Calculated properties

Q: What does SevenNet-0 (machine-learned potential) give for Na$_2$TaNbO$_6$ in Amm2 (remark: without LO-TO splitting)?
A: The highest zone-center phonon is 867 cm-1.

Q: What does PBEsol give for beta′-ZnAg in Pm$\bar{3}$m (remark: without LO-TO splitting)?
A: The highest zone-center phonon is 162 cm-1.

Task: estimate the LDA result for ScAlN$_2$ in P3m1.
Answer: calculated band gap 3.25 eV

Task: estimate the PBE result for Al2NP in P3m1 (-2% biaxial strain in the (11-20) plane).
Answer: volume 14.9 Å³/atom

Q: What does PBE give for Sc$_2$InN$_3$ in P$\bar{3}$m1 (+2% (0001) biaxial strain)?
A: The volume is 12.3 Å³/atom.

Q: What does PBEsol give for Y$_2$Sc$_2$AlN$_5$ in R3m?
A: The volume is 11.8 Å³/atom.

Q: What does GFN1-xTB (tight binding) give for rock salt gallium(III) nitride?
A: The volume is 11.0 Å³/atom.
Experimentally, GaN (P63mc) has a volume of 11.52 Å³/atom (diffraction).

Task: estimate the PBEsol result for WV3O8 in Cmmm.
Answer: magnetic moment 0.37 μB/atom

Task: estimate the SevenNet-l3i5 (machine-learned potential) result for LaLuY$_2$O$_6$ in I$\bar{4}$2m.
Answer: volume 15.0 Å³/atom

Task: estimate the LDA result for HfSeTe in P3m1 (at 2 GPa).
Answer: volume 24.5 Å³/atom

Q: What does PBEsol give for GeHf2O6 in C2?
A: The electron effective mass is 0.58 m_e.

Task: estimate the PBEsol result for a sheet of ZrSSe (remark: doubtful).
Answer: ionization potential 6.60 eV

Q: What does PBEsol give for Zr$_5$Al$_2$C$_3$ in R$\bar{3}$m?
A: The volume is 16.2 Å³/atom.

Task: estimate the PBE result for HgPbSSe in Pmm2.
Answer: volume 33.5 Å³/atom

Q: What does PBE give for NiI2 in C2/m (-2.4% uniaxial strain along [100])?
A: The largest spin moment on one atom is 1.267 μB.
Experimentally, unstrained NiI2 (C2/m) has an ordered moment of 1.6 μB (for Ni, 4.2 K).

Q: What does PET-OMAD-S (machine-learned potential) give for 3R-CuRhO$_2$ (uniaxial ε_[1$\bar{1}$00] = +1.6%, ε$_⊥$ = 0)?
A: The energy relative to the unstrained cell is 1.912 meV/atom and the uniaxial stress, positive in tension is 3.274 GPa.